At the PBEsol level, ordered ZnS0.5Se0.5 (R3m) shows a volume of 21 Å³ per atom.

At the PET-OMAD-S (machine-learned potential) level, intermetallic Ru5Pt3 (Pmm2) ([100] axis strained uniaxially by -2%) shows a volume of 14 Å³ per atom.

According to rigid-ion Morse (force field), 2H-CuAlO2 ((0001)-plane biaxial strain: -2.4%) has a volume of 9 Å³ per atom. When unstrained CuAlO2 (P63/mmc) is measured, the volume is 9.99 Å³/atom (diffraction).

According to PET-OMat-S (machine-learned potential), ordered Ta0.5Nb0.5N (Pm) ([100] axis strained uniaxially by -1%) has a volume of 12 Å³ per atom.